Calculated properties

compound, symmetry, system, theory, remark, result, measured
trigonal Rb3As5O9, "P31m, No. 157", "neutral missing O atom (2-fold site), supercell size: 34 atoms", HSE06@PBE, doubtful, theoretical widest gap in the density of states around EF 2.038 eV, -
Zn2GeO4, I-42d, "neutral Zn vacancy, 28-atom cell", GGA-PBE, -, theoretical widest gap in the density of states around EF 2.177 eV; theoretical highest occupied to lowest unoccupied eigenvalue gap 0.000 eV, undoped Zn2GeO4 (R-3): band gap 4.68 eV
hexagonal ordered Ge1.5Si1.5N4, "P-6, No. 174", "Sb replacing Ge, sublattice concentration 1/6", RPBE, -, theoretical widest gap in the density of states around EF 2.052 eV; theoretical highest occupied to lowest unoccupied eigenvalue gap 0.000 eV, -
rhombohedral Cs2Tl2Cl3F3, "R3m, No. 160", "neutral missing Cs atom (12-fold site), supercell size: 30 atoms", HSEsol, doubtful, theoretical widest gap in the density of states around EF 2.084 eV; M_tot per cell 0.500 μ_B; largest on-site spin moment 0.147 μ_B, -
rhombohedral ordered MgSn0.5Ge0.5O3, "R3, No. 146", -, GGA-PBE, -, theoretical widest gap in the density of states around EF 2.962 eV; theoretical highest occupied to lowest unoccupied eigenvalue gap 2.962 eV, -
trigonal InAs, "P3m1, No. 156", "(0001) biaxial strain, ε∥ = +2%", HSE06, -, theoretical widest gap in the density of states around EF 0.406 eV; theoretical highest occupied to lowest unoccupied eigenvalue gap 0.406 eV, "unstrained InAs (zinc blende, F-43m): band gap 0.36 eV"
CdZnTe2, P3m1, under -0.5% of biaxial strain in the (0001) plane, HSE06, -, theoretical widest gap in the density of states around EF 1.447 eV; theoretical highest occupied to lowest unoccupied eigenvalue gap 1.447 eV, -
trigonal ordered W0.5Mo0.5Se1.5Te0.5, "P3m1, No. 156", "Sb replacing Te (next to 3 Mo), sublattice concentration 1/6", GGA-PBE, -, theoretical widest gap in the density of states around EF 0.523 eV; theoretical highest occupied to lowest unoccupied eigenvalue gap 0.000 eV, -
tetragonal ordered Zr0.5Ti0.5O2, "I-4m2, No. 119", "In replacing Ti, sublattice concentration 1/5", GGA-PBEsol, -, theoretical widest gap in the density of states around EF 2.659 eV; theoretical highest occupied to lowest unoccupied eigenvalue gap 0.000 eV, "undoped Zr0.5Ti0.5O2 (alloy, Pbcn): band gap 3.65 eV (diffuse reflectance at room temperature)"
triclinic Ga3Al3P5As, "P1, No. 1", "Zn replacing Al (next to 2 As and 2 P), sublattice concentration 1/6", r²SCAN, -, theoretical widest gap in the density of states around EF 1.459 eV; theoretical highest occupied to lowest unoccupied eigenvalue gap 0.000 eV, -
Bi2O2Se, I4/mmm, -, HSE06@PBE, -, theoretical widest gap in the density of states around EF 1.064 eV; theoretical highest occupied to lowest unoccupied eigenvalue gap 1.064 eV, -
GaIn2P2As, P3m1, "neutral Ga vacancy, 24-atom cell", mBJ, -, theoretical widest gap in the density of states around EF 1.323 eV; theoretical highest occupied to lowest unoccupied eigenvalue gap 0.000 eV, -
W4Se5Te3, Pm, "Ta substituting for W (site 2 of 4), 1 in 8", r²SCAN+rVV10, -, theoretical widest gap in the density of states around EF 0.872 eV; theoretical highest occupied to lowest unoccupied eigenvalue gap 0.000 eV, -
orthorhombic TiSi3O8, "Immm, No. 71", "F replacing O (site 2 of 3), sublattice concentration 1/24", PBE0, -, theoretical widest gap in the density of states around EF 3.001 eV; theoretical highest occupied to lowest unoccupied eigenvalue gap 0.000 eV; M_tot per cell 1 μ_B; largest on-site spin moment 0.558 μ_B, -
cubic ordered Na0.5Li0.5BaH3, "Fm-3m, No. 225", "Cd replacing Na, sublattice concentration 1/4", revTPSS, -, theoretical widest gap in the density of states around EF 2.430 eV; theoretical highest occupied to lowest unoccupied eigenvalue gap 0.000 eV, -
cubic ordered PbSe0.25S0.75, "Pm-3m, No. 221", "Te replacing Se, sublattice concentration 1/4", HSE06@PBE, -, theoretical widest gap in the density of states around EF 0.482 eV; theoretical highest occupied to lowest unoccupied eigenvalue gap 0.482 eV, -
Pb3S2Se, P-3m1, -, HSE06@PBE, -, theoretical widest gap in the density of states around EF 0.585 eV; theoretical highest occupied to lowest unoccupied eigenvalue gap 0.585 eV, -
rhombohedral ordered Si0.5Ge0.25Sn0.25, "R3m, No. 160", -, HSE06, -, theoretical widest gap in the density of states around EF 0.625 eV; theoretical highest occupied to lowest unoccupied eigenvalue gap 0.625 eV, -
N-melilite (Y2Si3N4O3), -, -, TPSS, -, theoretical widest gap in the density of states around EF 2.855 eV; theoretical highest occupied to lowest unoccupied eigenvalue gap 2.855 eV, -
monoclinic In2AlPAs2, "Cm, No. 8", -, r²SCAN+rVV10, -, theoretical widest gap in the density of states around EF 1.083 eV; theoretical highest occupied to lowest unoccupied eigenvalue gap 1.083 eV, -
triclinic GaAlO3, "P1, No. 1", -, HSE06@PBE, -, theoretical widest gap in the density of states around EF 5.067 eV; theoretical highest occupied to lowest unoccupied eigenvalue gap 5.067 eV, "GaAlO3 (alloy, R-3c): band gap 6.45 eV (film, XPS energy-loss onset)"
Cu2ZnSiSe4, I-4, "Ga substituting for Zn, 1 in 4", r²SCAN, -, theoretical widest gap in the density of states around EF 0.783 eV; theoretical highest occupied to lowest unoccupied eigenvalue gap 0.000 eV, "undoped Cu2ZnSiSe4 (wurtz-stannite, Pmn21): band gap 2.2 eV (300 K, indirect)"
trigonal ordered ZnS0.5Se0.5, "P3m1, No. 156", "As replacing Se, +3% equibiaxial strain parallel to (0001), As doping level 16.7%", B3LYP, -, theoretical widest gap in the density of states around EF 1.939 eV; theoretical highest occupied to lowest unoccupied eigenvalue gap 0.000 eV, -
Y2TaNbO8, C2, "Ca substituting for Y (site 1 of 2), 1 in 4", GGA-PBEsol, "doubtful: the moment doesn't fit the electron count, so bands are partly filled on this k-mesh", theoretical widest gap in the density of states around EF 3.661 eV; theoretical highest occupied to lowest unoccupied eigenvalue gap 0.000 eV, -